DFT results

At the Boltzmann equation in r²SCAN+U level, Dy2NiPtO6 (space group P21/c) (temperature: 300) shows a κ_lat anisotropy ratio (max/min) at 300 K from BTE calculations using r2SCAN with a Hubbard U correction of 1.48, a mean relative phonon linewidth at 300 K (r2SCAN+U) of 2.3 % and a relative coherence contribution to the lattice thermal conductivity at 300 K (r2SCAN+U) of 7.82 %.
According to r²SCAN with the coupling to phonons, Cu3GeSe4 (space group I-42m) has a Sommerfeld coefficient γ (r2SCAN, SOC-corrected where applicable) of 13.52 mJ/(mol K²).
At the r2SCAN level, As4O5Cl2 (space group P21/c) shows a high-frequency dielectric constant ε∞ (r2SCAN) of 3.61.
According to r2SCAN, LaAg10Zn2 (space group Fmmm) has a ρ_calc of 9.31 g/cm³, a decomposition energy (negative if stable) of 16 meV/atom, an atomisation energy per atom of 2.84 eV/atom and a total DOS at the Fermi energy of 0.36 per eV per atom.
According to Boltzmann equation in r²SCAN, ilmenite-type manganese metastannate (space group R-3) has a Wigner coherence term as a fraction of the total lattice thermal conductivity at 300 K (r2SCAN, Boltzmann transport) of 4.11 % and a r2SCAN average phonon linewidth-to-frequency ratio at 300 K of 2.1 %.
At the r2SCAN level, Cr2B (dichromium boride) (space group I4/mcm) shows an E_form of -0.2 eV/atom.
According to r2SCAN, Mn3GeC (space group Pm-3m) has a net magnetic moment μ of 0.0 μB/atom.
At the r2SCAN level, Ca2InTaO6 (space group R3) shows a volume of 13 Å³ per atom.
At the PBEsol level, InAlTe3 (space group Cc) (carriers: electrons, per-atom: 0.05) shows a Tc at 0.05 e/atom electron doping of 7.7 K, a superconducting transition temperature from anisotropic theory with 0.05 added electrons per atom of 7.7 K, an e-ph coupling parameter at an excess electron concentration of 0.05 per atom of 1.61 and a logarithmic average phonon frequency ω_log at a doping of 0.05 electrons per atom of 4.9 meV.
According to r2SCAN, BaSrCeZrO6 (space group P-1) has a largest principal value of the r2SCAN BTE lattice thermal conductivity tensor at 300 K of 1.73 W/(m K).
At the r²SCAN+U level, cubic perovskite BaFeO3 shows a net magnetic moment μ of 0.8 μB/atom. Measurements on BaFeO3 (Pm-3m) find a saturation moment per atom of 0.7 μB (cubic perovskite, powder, in a saturating field, magnetisation).
At the r2SCAN level, MgGeP2 (magnesium germanium phosphide) (space group I-42d) shows a largest principal value of the r2SCAN BTE lattice thermal conductivity tensor at 300 K of 25.80 W/(m K).
According to r²SCAN+DMFT at 600 K with a fixed double counting, paramagnetic, with an assumed rate for phonons, Fe5Pt4 (space group I4/mmm) has an electrical resistivity at 600 K from dynamical mean-field theory of 75 μΩ-cm and a DMFT Seebeck coefficient at 600 K of -4.7 μV/K.
According to r2SCAN, K2MgS2 (space group Ibam) has a volume of 28 Å³ per atom.
According to G₀W₀@r²SCAN, AgZnInSe3 (space group Cm) (remark: or more) has a G0W0 hole effective mass along the heaviest direction of 50 m0.
According to r2SCAN, Li2SeO4 (lithium selenate) (space group R-3) has a high-frequency dielectric constant ε∞ (r2SCAN) of 2.44.
At the r²SCAN+rVV10 level, AgGeSiP3 (space group Cm) shows a ρ_calc of 4.19 g/cm³, a decomposition energy (negative if stable) of 32 meV/atom and an atomisation energy per atom of 3.86 eV/atom.
According to r2SCAN, NaIrIn5(102) surface (space group P4/mmm) has a γ_surf of 0.6 J/m².
According to r2SCAN, the (101) surface of NdAg8Zn4 (space group I4/mmm) has a γ_surf of 1.1 J/m².
According to r2SCAN, pyrite-type CdSe2 (space group Pa-3) has a bulk modulus B0 of 57 GPa.
At the r2SCAN level, BaSiTeO6 (space group P312) shows a largest principal value of the r2SCAN BTE lattice thermal conductivity tensor at 300 K of 10.54 W/(m K).
According to r2SCAN, BiRu2O6 (space group P-31m) has a theoretical minimum direct band gap of 0.28 eV.
According to r2SCAN, Sc5Si3(0001) surface (space group P63/mcm) has a γ_surf of 1.4 J/m².
At the rev-vdW-DF2 level, TeSe (space group P1) shows an E_form of 0.0 eV/atom.